DFT results

FeTa₃ (Pm3̄n), point defect Ti_Ta, 1 in 24 by r²SCAN => lattice constant a 5.041 Å, mean distance from the doped site to its 14 nearest neighbours 2.923 Å, change in volume per atom -0.396 %
nickel orthovanadate (Cmce), point defect F_O (site 2 of 3), 1 in 16 by RS-DDH (remark: doubtful) => theoretical widest gap near the Fermi level 1.895 eV, theoretical gap between filled and empty levels 1.895 eV, net spin moment of the cell 11 μB, largest spin moment on one atom 1.666 μB [measured: undoped Ni3V2O8 (Kagome staircase, commensurate antiferromagnetic state, Cmce): band gap 2.35 eV (single crystal, 1.6 K, optical absorption)]